1. zinc-blende SiGe: r²SCAN+rVV10 Hill shear modulus 63.78 GPa, VRH Young's modulus 153.6 GPa, elastic modulus C11 150.4 GPa, elastic modulus C12 54.40 GPa, elastic modulus C44 77.14 GPa
2. MgSnN₂ in #160: DFT (PBEsol) (remark: without LO-TO splitting) ω_max(Γ) 663 cm-1
3. TlAlAs₂ in #123, under 3 GPa pressure: revPBE (remark: without LO-TO splitting) ω_max(Γ) 221 cm-1
4. cubic RbPbI₃: DFT (PBEsol) elastic modulus C44 2.83 GPa, ν_H 0.323, polycrystalline longitudinal elastic wave velocity v_l 2.408 km/s, transverse acoustic velocity v_T in polycrystalline form 1.231 km/s, Debye temperature from elastic wave velocities 112.3 K
5. beta-Li₃AsO₄, +1% isotropic strain within the (001) plane: r²SCAN+D4 (remark: doubtful) reciprocal of the direction-averaged inverse hole effective mass 2.977 mₑ
6. W3Re in R-3m: r2SCAN meta-GGA DOS within ~0.2 eV of E_F 0.631 states/eV per atom, mean Fermi velocity ⟨v_F⟩ 7.074 10⁵ m/s
7. CsRbCl₂ in #164, +3% isotropic strain within the (0001) plane: GW (G₀W₀@PBE) calculated energy band gap 7.59 eV
8. KI in #221: PET-OMat-S (machine-learned potential) V/N 41.1 A^3/atom; vs experiment: KI (Fm-3m): volume = 43.78 Å³/atom (diffraction)
9. TiGe₂O₆ in #21: DFT-LDA V/N 17.3 A^3/atom
10. MgZnO2 in P3m1, +1.5% uniaxial strain along [0001], other dimensions held: PBE+D3 reciprocal of the direction-averaged inverse hole effective mass 1.031 mₑ
11. β-MoTe₂, +4.5% equibiaxial strain in (001), other strain components zero: PBE+D3(BJ) average nearest-neighbor distance 2.749 Å, min. Mo–1NN distance 2.706 Å, d_max from Mo to its first coordination shell 3.024 Å
12. wurtzite InAs in P63mc: DFT (PBEsol) (remark: without LO-TO splitting) ω_max(Γ) 211 cm-1; vs experiment: InAs (P63mc): highest zone-centre phonon = 217.2 cm⁻¹ (nanostructure, 78 K, Raman scattering)
13. CoNiSi4 in R-3m, +1.5% uniaxial strain along [0001], other dimensions held: DFT-LDA DOS within ~0.2 eV of E_F 0.181 states/eV per atom, strain energy per atom 2.909 meV per atom, uniaxial tensile stress (negative in compression) 4.944 GPa
14. Pb₃SiC₂ in #156, under 3 GPa pressure: DFT (PBE) V/N 20.1 A^3/atom
15. TaCuS₂ in #186, +1.5% isotropic strain within the (0001) plane: DFT (PBE) DOS within ~0.2 eV of E_F 0.041 states/eV per atom, strain energy per atom 4.207 meV per atom, ⟨σ_∥⟩ (tension positive) 2.846 GPa
16. Al₂PAs in #160: PBE+D3 transverse acoustic velocity v_T in polycrystalline form 3.832 km/s, Debye temperature from elastic wave velocities 453.2 K
17. γ-Si₃N₄: DFT (PBE) (remark: doubtful) ΔE_f -0.87 eV atom⁻¹; vs experiment: formation enthalpy = -776 kJ/mol (powder, oxide melt drop solution calorimetry)
18. La2YAlO6 in R-3: DFT (PBEsol) ΔE_f -3.45 eV atom⁻¹
19. ZrTiSnSe₆, sheet: DFT (PBE) conduction band minimum below the vacuum level 5.32 eV
20. SrPbF₄ in #129: r²SCAN+D3(BJ) effective mass of electrons 0.63 mₑ
21. ScNbPb₄ in #97: revTPSS DOS within ~0.2 eV of E_F 0.680 states/eV per atom
22. BiGaO₃ in #12, uniaxial [001] strain of +0.8%: PET-OMat-S (machine-learned potential) V/N 13.9 A^3/atom
23. Ge9Si5 in R3m: DFT (PBE) (remark: doubtful) effective mass of electrons 0.15 mₑ
24. GaAl₃Sb₂As₂ in #6, uniaxial [010] strain of -1%: PET-OMat-S (machine-learned potential) V/N 26.6 A^3/atom